{"formula": "KNaZnO2", "sg": "No. 15", "xc": "r2SCAN", "cell volume per atom [A^3/atom]": 14.9, "experiment": "KNaZnO2 (P21/c): volume = 15.13 Å³/atom (diffraction)"}
{"formula": "Nb3Au2", "sg": "No. 139", "case": "+3% uniaxial strain along [100]", "xc": "r2SCAN", "cell volume per atom [A^3/atom]": 17.8, "experiment": "unstrained Nb3Au2 (I4/mmm): volume = 17.34 Å³/atom (diffraction)"}
{"formula": "Be2ZnCdSe4", "sg": "I-4", "xc": "PBEsol", "cell volume per atom [A^3/atom]": 20.5}
{"formula": "Cs2ZnCl2Br2", "sg": "No. 139", "xc": "r2SCAN", "cell volume per atom [A^3/atom]": 33.4}
{"formula": "ZrPt2Ag", "sg": "No. 123", "xc": "HSE06", "cell volume per atom [A^3/atom]": 17.1}
{"formula": "K2BiOF5", "sg": "No. 107", "xc": "r2SCAN", "cell volume per atom [A^3/atom]": 18.2}
{"formula": "Li3Cl2At", "sg": "No. 44", "case": "-1.2% biaxial strain in the (001) plane", "xc": "HISS", "cell volume per atom [A^3/atom]": 24.6}
{"formula": "GeSiO4", "sg": "No. 14", "xc": "r2SCAN+D3(BJ)-ATM", "cell volume per atom [A^3/atom]": 8.5}
{"formula": "CoAl", "sg": "No. 166", "xc": "PBEsol", "cell volume per atom [A^3/atom]": 11.2}
{"formula": "Ta2GaB", "sg": "No. 8", "xc": "HSE06", "cell volume per atom [A^3/atom]": 14.9}
{"formula": "wurtzite-derived Zn3MoN4", "xc": "r2SCAN", "cell volume per atom [A^3/atom]": 12.1, "experiment": "volume = 12.33 Å³/atom (295 K, diffraction)"}
{"formula": "TiTaGaAl", "sg": "No. 47", "xc": "MACE-MPA-0 (machine-learned potential)", "cell volume per atom [A^3/atom]": 16.0}
{"formula": "Sc4YN5", "sg": "No. 87", "xc": "PBEsol", "cell volume per atom [A^3/atom]": 11.8}
{"formula": "Rh", "sg": "No. 194", "case": "-2% biaxial strain in the (0001) plane", "xc": "PET-OMat-S (machine-learned potential)", "cell volume per atom [A^3/atom]": 13.7, "experiment": "unstrained Rh (Fm-3m): volume = 13.75 Å³/atom (diffraction)"}
{"formula": "Cd3Hg3S2Se4", "sg": "No. 1", "xc": "GAM", "cell volume per atom [A^3/atom]": 30.5}
{"formula": "CaAg5", "sg": "No. 216", "xc": "PBEsol", "cell volume per atom [A^3/atom]": 19.2}
{"formula": "LiSe5S3", "sg": "No. 1", "xc": "BEEF-vdW", "remark": "doubtful: this method may have relaxed the cell to another structure than the given one", "cell volume per atom [A^3/atom]": 26.5}
{"formula": "MgHfO3", "sg": "No. 148", "xc": "r2SCAN", "cell volume per atom [A^3/atom]": 11.5}
{"formula": "K2TlInBr4", "sg": "No. 10", "xc": "PBEsol", "cell volume per atom [A^3/atom]": 35.2}
{"formula": "Ti2TaMo3", "sg": "Cmmm", "xc": "TM", "cell volume per atom [A^3/atom]": 16.0}
{"formula": "Al3In2As5", "sg": "No. 44", "xc": "HSE06", "cell volume per atom [A^3/atom]": 24.9}
{"formula": "GeSbTe3", "sg": "No. 148", "xc": "r2SCAN+D3(BJ)", "cell volume per atom [A^3/atom]": 32.5}
{"formula": "Si3C", "sg": "No. 156", "case": "at 15 GPa", "xc": "PBEsol", "cell volume per atom [A^3/atom]": 12.7}
{"formula": "GeF4", "sg": "No. 217", "case": "at 4 GPa", "xc": "r2SCAN+D3(BJ)", "cell volume per atom [A^3/atom]": 12.7, "experiment": "GeF4 (I-43m) at ambient pressure: volume = 16.50 Å³/atom (diffraction)"}
{"formula": "AgIn3As2S2", "sg": "No. 115", "xc": "optPBE-vdW", "cell volume per atom [A^3/atom]": 27.8}
{"formula": "Fe4CoNiB4", "sg": "No. 12", "xc": "r2SCAN", "cell volume per atom [A^3/atom]": 8.9}
{"formula": "Sc2PBi", "sg": "No. 194", "case": "+1% biaxial strain in the (11-20) plane", "xc": "PBEsol", "cell volume per atom [A^3/atom]": 21.7}
{"formula": "K2NaP", "sg": "No. 216", "xc": "mBEEF", "cell volume per atom [A^3/atom]": 27.2}
{"formula": "HfSi5C6", "sg": "No. 146", "xc": "PBEsol", "cell volume per atom [A^3/atom]": 11.1}
{"formula": "LiBa2AgSb2", "sg": "P-6m2", "xc": "LDA", "cell volume per atom [A^3/atom]": 29.5}
{"formula": "HgBe3S2Se2", "sg": "No. 25", "case": "+0.8% biaxial strain in the (001) plane", "xc": "SCAN+rVV10", "cell volume per atom [A^3/atom]": 18.2}
{"formula": "Nb5VC6", "sg": "No. 164", "xc": "r2SCAN+rVV10", "cell volume per atom [A^3/atom]": 10.8}